[r2SCAN+rVV10] Lu2Se3 (space group Pbcn): calculated electronic band gap = 2.05 eV
[vdW-DF-cx] Sm2(OH)3F3 (space group P-6, no. 174): V/N = 10.9 Å³ per atom
[r2SCAN+U] rhombohedral BiFeO3 (space group R3c): maximum on-site magnetic moment = 3.90 μ_B, μ_0M_s = 0.00 T, energy of the lowest non-ferromagnetic order relative to the ferromagnetic state = -210 meV per magnetic atom [experimental value: ordered moment = 3.7 μB (perovskite, for Fe, neutron diffraction); BiFeO3 (R3c): saturation magnetisation = 0.0013 T (298 K, approximate, epitaxial film of an antiferromagnet)]
[HSE06] LiCaYF6 (space group P-3, no. 147): calculated electronic band gap = 10.48 eV
[PBE] ordered GeTe0.5S0.5 (space group Cm, no. 8): net magnetic moment μ = 0.00 μB per atom
[r2SCAN] Rb2LiScSb2 (space group Ibam): net magnetic moment μ = 0.00 μB per atom
[r2SCAN] Pt2AgSi (space group Cmcm): formation energy from the elements = -0.46 eV atom⁻¹
[r2SCAN+rVV10] Cs2AgNbSe4 (space group Fddd, no. 70): formation energy from the elements = -1.12 eV atom⁻¹
[HSE06] KLaGeS4 (space group P21, no. 4): calculated electronic band gap = 3.44 eV [experimental value: band gap = 3.4 eV (monoclinic)]
[r2SCAN linear response, Monte Carlo] NiTcO3 (space group P-31c), transition: Néel: antiferromagnetic ordering temperature T_N from linear-response exchange parameters = 852 K
[r2SCAN] PON (space group Cc, no. 9): formation energy from the elements = -1.25 eV atom⁻¹ [experimental value: PON (alloy, I-42d): formation enthalpy = -1.284 eV/atom (298 K, high-temperature solution calorimetry in sodium molybdate melt)]
[r2SCAN] ZrReP (space group Pnma): V/N = 15.7 Å³ per atom
[r2SCAN+rVV10] CsTlPb2F6 (space group R3, no. 146): ρ = 7.06 g/cc, signed distance to the hull of all other phases (positive above) = 28 meV per atom, energy of cohesion = 3.97 eV atom⁻¹
[r2SCAN] Li9Ti10Ni10Al11 (space group P-4m2, no. 115): formation energy from the elements = -0.46 eV atom⁻¹
[r2SCAN] GdB3O6 (space group C2/c, no. 15) (remark: the magnetic order is undecided): maximum on-site magnetic moment = 6.88 μ_B, μ_0M_s = 0.83 T, energy of the lowest non-ferromagnetic order relative to the ferromagnetic state = 0.0 meV per magnetic atom
[r2SCAN+rVV10] ordered LiI0.5Br0.5 (space group I-42d, no. 122): net magnetic moment μ = 0.00 μB per atom
[DD-r2SCANH with spin-orbit coupling] Na3CuC4 (space group R32, no. 155): DD-r2SCANH minimum direct gap minus fundamental gap = 0.24 eV
[r2SCAN+rVV10] CsBa4Au3Sb2 (space group R3m, no. 160): V/N = 34.9 Å³ per atom
[r2SCAN] VIrSb (space group F-43m, no. 216): maximum on-site magnetic moment = 1.52 μ_B, μ_0M_s = 0.00 T, modulus of the electron spin polarization P(E_F) = 0.0 %, energy of the lowest non-ferromagnetic order relative to the ferromagnetic state = -41.7 meV per magnetic atom
[r2SCAN+U+rVV10] Bi2MnGaO6 (space group P1, no. 1): calculated smallest valence-to-conduction band separation at the same k-point = 1.43 eV
[r2SCAN+rVV10] K3ScV2O8 (space group P-3m1, no. 164): ρ = 3.12 g/cc, signed distance to the hull of all other phases (positive above) = -34 meV per atom, energy of cohesion = 5.65 eV atom⁻¹
[r2SCAN+rVV10] ordered Hg0.8Cd0.2O (space group C2, no. 5): net magnetic moment μ = 0.00 μB per atom
[r2SCAN] FeRu2Be3 (space group P63/mmc, no. 194): ρ = 7.77 g/cc, energy of cohesion = 4.95 eV atom⁻¹, electronic density of states at the Fermi level N(E_F) = 0.83 per eV per atom
[r2SCAN+rVV10] Cr2S2Cl (space group Pnma, no. 62): electronic density of states at the Fermi level N(E_F) = 0.465 per eV per atom